Task: estimate the PET-MAD-S 1.6 (machine-learned potential) result for a Nb-for-Sc substitution in C15 Ir₂Sc (Fd-3m) (on 1 of 8 sublattice sites).
Answer: substitution energy E_sub 1.60 eV

Task: estimate the DFT (r2SCAN) result for a neutral Zr-site vacancy (next to 2 Sc and 9 Zr) in intermetallic ScZr₇ (Immm) (24-atom host supercell, Zr-rich regime).
Answer: energy of formation 1.85 eV

Task: estimate the DFT (r2SCAN) result for intermetallic Lu₅Ir₂ (C2/c).
Answer: lattice parameter along the a axis 15.12 Å, b lattice parameter 6.377 Å, unit-cell parameter c 7.060 Å, density ρ 12.38 g/cm^3, mean NN distance 2.743 Å and lattice angle β of the conventional cell 96.98 degrees
When it is measured, a = 15.062, b = 6.279, c = 7.073 Å (on the paper's own axes).

Task: estimate the DFT (PBEsol) result for LuH₂O₂Cl (P2₁/m).
Answer: calculated widest band gap in the vicinity of the Fermi level 4.655 eV and calculated electronic gap between occupied and empty levels 4.655 eV

Q: What does BEEF-vdW give for NiSe₅SF₂ (P1) (remark: doubtful: it includes the strain energy of another functional's geometry)?
A: The formation energy referenced to the P-1 phases of NiS₆F₂ and NiSe₆F₂ is 4.327 meV atom⁻¹.

Q: What does DFT (r2SCAN) give for the (100) surface plane of intermetallic MoCo₃ (Pmmn) (6.0 Å slab) (remark: doubtful)?
A: The calculated band-gap energy is 0.00 eV.

Task: estimate the DFT (LDA) result for Zr2NbCN2 (I4/mmm) (remark: doubtful: it includes the strain energy of another functional's geometry).
Answer: enthalpy of formation -1.80 eV atom⁻¹

Task: estimate the hybrid DFT (HSE06) result for Cs2Mg2KTlTe4 (Cm) (remark: doubtful: the cell and its end members may not have kept one structure).
Answer: formation energy referenced to the C2/m phases of CsMgTlTe₂ and CsMgKTe₂ 5.155 meV atom⁻¹

Q: What does r²SCAN+rVV10 give for a two-dimensional (2D) nanosheet of GeI₂ (germanium diiodide) (R-3m) (1-layer)?
A: The mean NN distance is 3.002 Å, the vertical height h between the lowest and highest atoms is 3.499 Å and the lattice parameter along the a axis is 4.225 Å.

Task: estimate the HISS result for the (010) surface plane of lanthanum tungsten nitride La₂WN₄ (Fddd) (13.3 Å slab).
Answer: E_vac − E_CBM 2.61 eV

Q: What does r²SCAN+SOC give for TaTe5 (Cmcm)?
A: The density of electronic states g(E) within roughly 0.4 eV on either side of the Fermi level is 0.432 states/eV per atom.

Q: What does r²SCAN+rVV10 give for a two-dimensional (2D) nanosheet of CrSeI (Pmmn) (layer count 3)?
A: The E_vac − E_CBM is 5.35 eV.